Calculated properties

We ran r2SCANh on K3LiMo6Se8 (P-1) and found that its average volume per atom is 23.2 Å^3/atom.

We ran DFT (r2SCAN) on Hf2ZrNbWC5 (No. 160) and found that its enthalpy of formation is -0.77 eV per atom.

When Ti5V7O28 (R3) is calculated with r2SCAN+U, the average volume per atom is 15.9 Å^3/atom.

When SiTeS (No. 24) is calculated with r2SCAN+rVV10, the bulk elastic modulus is 26 GPa.

When the Mg2SnSiP4 (110) surface (No. 82) is calculated with band alignment in G0W0 (on r2SCAN's bands), the ionization energy (G0W0) is 6.41 eV and the EA (G0W0, most stable surface) is 3.86 eV.

We ran DFT (r2SCAN) on the Zn2GaF7 (010) surface (No. 2) and found that its ionisation energy is 8.98 eV.

As measured, NiTe2O5 (Pnma) has a volume of 14.20 Å³/atom (diffraction). We ran r2SCAN+U on NiTe2O5 (C2/c) and found that its average volume per atom is 16.2 Å^3/atom.

We ran DFT (r2SCAN) on MgIr2Sn2 (No. 164) and found that its enthalpy of formation is -0.35 eV per atom.

We ran DFT (r2SCAN) on Tl4Ru4O13 (Pmma) and found that its total magnetic moment per atom is 0.00 Bohr magnetons per atom.

Experiment gives ZrO2 (phase not stated) a band gap of 5.8 eV (indirect). We ran r2SCAN0 on anatase-type ZrO2 and found that its computed energy band gap is 6.76 eV.

We ran DFT-PBEsol on the RbNi2P4 (110) surface (No. 139) (without spin polarization) and found that its work function φ is 3.23 eV.

When Ba8AgBi8Cl39 (No. 3) is calculated with HSEsol, the total magnetic moment per atom is 0.00 Bohr magnetons per atom.

When Ba2TeSe (No. 166) is calculated with r2SCAN+rVV10, the enthalpy of formation is -2.24 eV per atom.

We ran r2SCAN+rVV10 on HgZn2BeTe4 (P-4m2) and found that its computed energy band gap is 1.33 eV.

We ran PBE0 on Al16P8I13Br11 (No. 1) and found that its computed minimum direct band gap is 3.79 eV, its crystallographic density Dx is 3.58 g/cm3 and its formation energy with respect to competing phases is 65 meV/atom.

When CsPd2As2 (No. 63) is calculated with DFT (r2SCAN), the average volume per atom is 26.7 Å^3/atom.

We ran r2SCAN+D4 on BO (No. 166) and found that its interlayer sliding barrier is 2.87 meV/Å^2 and its interlayer sliding barrier (at the harder gap if there are two) is 2.87 meV/Å^2.

When LaInTi2Sb2O12 (No. 13) is calculated with G0W0 with the Bethe-Salpeter equation (from r2SCAN) (remark: estimated for the indirect exciton, with the direct one at 4.43 eV), the computed optical energy gap from BSE on top of G0W0 is 4.35 eV.

Experiment gives CdAl2Te4 (defect chalcopyrite or defect stannite) a density of 5.1 g/cm³ (298 K). We ran r2SCAN+rVV10 on CdAl2Te4 (Pmn21) and found that its crystallographic density Dx is 4.99 g/cm3, its formation energy with respect to competing phases is 12 meV/atom and its atomization energy per atom is 3.21 eV per atom.

As measured, MgCO3 (R-3c) has a volume of 9.31 Å³/atom (diffraction). When magnesite (MgCO3) (No. 167) is calculated with r2SCAN+rVV10, the average volume per atom is 9.2 Å^3/atom.

We ran DFT (r2SCAN) on Nb2InN (P-3m1) and found that its crystallographic density Dx is 8.21 g/cm3, its formation energy with respect to competing phases is 169 meV/atom, its atomization energy per atom is 5.63 eV per atom and its electronic DOS g(EF) is 0.54 per eV per atom.

When Si39C41 (Pm) is calculated with DFT (r2SCAN), the crystallographic density Dx is 3.23 g/cm3, the formation energy with respect to competing phases is 40 meV/atom and the atomization energy per atom is 6.43 eV per atom.

We ran r2SCAN+rVV10 on CsCuHfSe3 (No. 11) and found that its total magnetic moment per atom is 0.00 Bohr magnetons per atom.

We ran hybrid DFT (HSE06) on Ca2BiVO6 (No. 36) and found that its computed minimum direct band gap is 4.21 eV.